Calculated properties

| formula | symmetry | case | theory | remark | electron affinity [eV] | experimental value |
|---|---|---|---|---|---|---|
| SrCd₂As₂(101̄1) surface | P3̄m1, trigonal | 6.8 Å film | DFT (PBE) | - | 3.09 | - |
| SnGe₃Te₄(010) surface | Cm, monoclinic | 4.2 Å film | HSE06 hybrid DFT | - | 3.86 | - |
| B3 BeS(110) surface | - | 20.7 Å film | r2SCAN meta-GGA | - | 3.38 | - |
| InGa₄As₅(100) surface | Imm2, orthorhombic | 4.1 Å film | DFT (PBE) | - | 3.71 | - |
| MgSnO₂(010) surface | P2₁/m, monoclinic | 7.0 Å film | AM05 | - | 2.63 | - |
| InGaPSb(112̄0) surface | P3m1, trigonal | 8.4 Å film | DFT (PBEsol) | - | 3.93 | - |
| Cd₂PCl(112̄0) surface | P3m1, trigonal | 4.3 Å film | r2SCAN meta-GGA | - | 3.61 | - |
| SnPtSeS₃ | - | freestanding sheet | PBE0@PBE | - | 4.22 | - |
| α-GeSe | Pnma, orthorhombic | freestanding sheet, 4 layers | DFT-LDA | - | 3.91 | GeSe (Pnma): electron affinity = 4.27 eV (ionisation energy less the band gap) |
| beta-Ga₂O₃(100) surface | - | 17.9 Å film | DFT (PBE) | - | 4.83 | electron affinity = 4 eV (single crystal, (100) face, photoemission spectroscopy) |
| MgCdCl4 | C2/m | sheet, 1 layer | WC | - | 3.77 | - |
| low cristobalite (SiO₂) | - | (100) face, 12.7 Å film | DFT (PBE) | - | 4.96 | SiO2 (amorphous): electron affinity = 0.9 eV (298 K) |
| MgZnSe₂ | - | (112̄0)-cut slab, about 8 Å thick, with Te for the outermost Se | PBE+D3(BJ) | - | 3.35 | - |
| Al₆SbAs₅(101̄0) surface | P31m, trigonal | 18.3 Å film | revPBE | - | 3.72 | - |
| wurtzite BN(101̄0) surface | - | 11.1 Å film | revPBE | - | 2.56 | BN (cubic, F-43m): electron affinity = -0.3 eV |
| tetragonal AgInSe₂(110) surface | - | 8.8 Å film | DFT (PBE) | - | 4.58 | - |
| MgZnSSe(112̄0) surface | R3m, rhombohedral | 4.0 Å film | DFT (PBEsol) | - | 3.37 | - |
| SnS₂(110) surface | I4̄2d, tetragonal | 10.9 Å film | rVV10 | - | 5.23 | SnS2 (P-3m1): electron affinity = 4.24 eV |
| CdHgTe₂(112̄0) surface | P3m1, trigonal | 9.2 Å film | DFT (PBEsol) | - | 4.02 | - |
| In₂GaAs₂Sb(010) surface | Cm, monoclinic | 6.4 Å film | r2SCAN meta-GGA | - | 4.44 | - |
| SbAsI₆ | R3, rhombohedral | freestanding sheet, 2 layers | r2SCAN+D3(BJ) | doubtful | 3.90 | - |
| BP | - | (110)-cut slab, about 11 Å thick, with As for the outermost P | DFT-LDA | - | 5.22 | - |
| TiSiO₄(010) surface | Pmc2₁, orthorhombic | 15.3 Å film | DFT-LDA | - | 3.64 | - |
| rock-salt PbTe | Fm-3m | (001) surface, 9.8 Å film | DFT (PBE) | - | 3.74 | PbTe (Fm-3m): electron affinity = 4.7 eV |
| Hf2ZrSe6 | - | sheet | DFT (PBE) | - | 5.00 | - |
| InGaSSe | R3m, rhombohedral | freestanding sheet, 3 layers | MS2 | - | 4.58 | - |
| Ta₂O₅(010) surface | Cmmm, orthorhombic | 19.7 Å film | DFT (PBE) | - | 4.64 | Ta2O5 (phase not stated): electron affinity = 3.3 eV |
| Cd₂HgS₂Se(010) surface | Cm, monoclinic | 4.1 Å film | HSE06@PBE | - | 3.76 | - |
| SnGeSSe | R3m | (11-20) surface, 6.0 Å film | HSE06@PBE | - | 3.85 | - |
| GaAlNP | R3m | (11-20) surface, 7.1 Å film | DFT (PBEsol) | - | 4.50 | - |
| MoSSe | - | vanadium replacing Mo in a sheet, 1 in 12 | DFT (PBE) | doubtful | 5.17 | - |
| In₂SeS | Cm, monoclinic | freestanding sheet, 2 layers | PBE+D3(BJ) | - | 4.64 | - |